Calculated properties

KCuSn₄Te₅ (#82) by HSE => calculated least direct gap 0.98 eV
Ca₂YH₂F₅ (#44) by r²SCAN => formation energy -3.20 eV/atom
CuAuS (#63) by HSE => calculated least direct gap 1.22 eV
BaAl₂O₄ (#146) by r²SCAN => density 3.80 g/cm³, energy above competing phases 64 meV/atom, cohesive energy 6.20 eV/atom [experimental value: BaAl2O4 (P63): density 3.99 g/cm³]
2H-LiNbS₂ by r2SCAN, of the electrons alone, at long wavelengths => birefringence 1.223, refractive index 3.405
SnB2O3F2 (P3) by r2SCAN+rVV10 => calculated band gap 5.12 eV [experimental value: SnB2O3F2 (P31m): band gap 5.1 eV (powder, UV-vis reflectance)]
VGa3 (I4/mmm) by anisotropic Eliashberg theory in PBEsol => superconducting temperature by anisotropic Eliashberg theory 0.0 K
Ga₂SiO₅ (#11) by r²SCAN => formation energy -2.41 eV/atom
cubic SrNbO₃ by GGA-PBE => density 5.66 g/cm³, energy above competing phases 10 meV/atom, cohesive energy 6.42 eV/atom, states at Fermi level 0.25 per eV per atom
GaNbO₄ (#12) by r2SCAN+rVV10 => density 5.07 g/cm³, energy above competing phases 21 meV/atom, cohesive energy 6.14 eV/atom
LiIn₂PS₂ (#119) by r2SCAN+rVV10 => density 3.92 g/cm³, energy above competing phases 13 meV/atom, cohesive energy 3.62 eV/atom
Li₂FeCrO₄ (#166) by r2SCAN+U => formation energy -2.16 eV/atom
BiScO3 (Pnma) by HSE => calculated least direct gap 4.05 eV
KB₄N₄ (#187) by r2SCAN, from the optical spectrum => plasma energy of the free electrons 2.40 eV
Bi₂O₂(CN₂) (#64) by r2SCAN+rVV10 => magnetic moment 0.00 μB/atom
half-Heusler TiIrSb by r2SCAN+rVV10 => lowest optical vibration at Γ 195 cm⁻¹, highest vibration at Γ, with the longitudinal shift 268 cm⁻¹, mean frequency of the polar vibrations 210 cm⁻¹
YIn₂ (#74) by GGA-PBEsol => mean linear thermal expansion at 300 K in the full quasi-harmonic approximation by PBEsol 16.6 10⁻⁶/K, share of the positive part of the expansion at 300 K that modes with a negative Grüneisen parameter cancel, by PBEsol 0.0 %
SrTeO3 (P21/m) by HSE => calculated least direct gap 3.12 eV
Na₃YIn₂O₆ (#12) by a calculation of effective masses (r2SCAN on HSE06's structure, without spin-orbit coupling) => hole mass in the lightest direction 2.82 mₑ, hole mass in the heaviest direction 25.73 mₑ, holes' distance to the next band at their edge 0.18 eV, electrons' least distance to the next band, among the states near their edge 3.57 eV, holes' least distance to the next band, among the states near their edge 0.00 eV
NbAlAs (#129) by r²SCAN => density 6.20 g/cm³, cohesive energy 4.71 eV/atom, states at Fermi level 0.426 per eV per atom
Al₃AsS₃ (#25) by r²SCAN => formation energy -1.04 eV/atom
Ca₃MgPd₂Cd₄ (#127), wavelength: 633, thickness: 10 by GGA-PBEsol => yellowness b* 14, chroma C* 15, share of sunlight that a flat surface absorbs 29 %, transmittance of daylight through a film 10 nm thick 40 %, width of the hyperbolic range of photon energy 0.00 eV, contrast of the reflectance between polarisations at 633 nm 8 points
AgTeS (Pmn21) by r²SCAN => formation energy -0.04 eV/atom
ZnIn₂S₄ (#160) by HSE => calculated band gap 1.08 eV [experimental value: ZnIn2S4 (phase not stated): band gap 2.6 eV (single crystal, photoelectric measurements)]
GaPN₂ (#9) by HSE => volume 12.5 Å³/atom
CsPt₂S₃ (#166), start: r²SCAN by G₀W₀@r2SCAN => least direct gap by G0W0 from r2SCAN 2.23 eV, excess of the least direct gap over the band gap by G0W0 from r2SCAN 0.00 eV
Li2MnWO6 (R3) by r²SCAN => volume 9.4 Å³/atom
Ba₂RhGe (#38) by anisotropic Eliashberg theory in PBEsol => superconducting temperature by anisotropic Eliashberg theory 2.3 K
LiMg₄GaP₄ (#12) by LAK => density 2.56 g/cm³
HfSeS2 (Pm) by r2SCAN with spin-orbit coupling => Rashba coefficient of the valence edge in r2SCAN 0.65 eV Å, valley splitting of the valence edge in r2SCAN 0.000 meV
RuIrInSn₃ (#25) by r²SCAN => density 9.94 g/cm³, cohesive energy 4.42 eV/atom, states at Fermi level 0.657 per eV per atom
Hg₂MoTe₂O₈ (#15) by HSE => calculated band gap 4.41 eV